First-principles data

optPBE-vdW gives AlB2-type TiB2 (space group P6/mmm) a volume per atom of 8.6 Å^3/atom. Measurements on it find a volume of 8.59 Å³/atom (diffraction).

DFT (PBEsol) predicts that Ti$_{4}$ZnAlN$_{2}$ (space group P-6m2) has a compression modulus of 160 GPa.

SevenNet-0 (machine-learned potential) predicts that NaAgTe (space group P63/mmc) has a formation energy of -0.55 eV/atom.

r2SCAN+rVV10 predicts that Mg$_{2}$Zn$_{2}$S$_{3}$Te (space group Amm2) (at 4 gigapascals) has a calculated E$_{g}$ (direct) of 1.592 eV.

SevenNet-l3i5 (machine-learned potential) gives Ni$_{2}$InAuSn$_{2}$ (space group P-4m2) (lattice fixed to that of Cu$_{2}$InAuSn$_{2}$) a lowest zone-centre optic mode frequency (negative when imaginary) of 40.18 1/cm.

WC predicts that Li$_{6}$PO$_{5}$I (space group F-43m) has a calculated E$_{g}$ (direct) of 5.293 eV.

AM05 gives SrSbPO$_{6}$ (space group P312) (lattice fixed to that of SrSbAsO$_{6}$) a calculated bandgap of 2.65 eV.

PET-OMat-S (machine-learned potential) gives YSc$_{2}$Pd$_{3}$ (space group P4/mmm) a volume per atom of 19.4 Å^3/atom.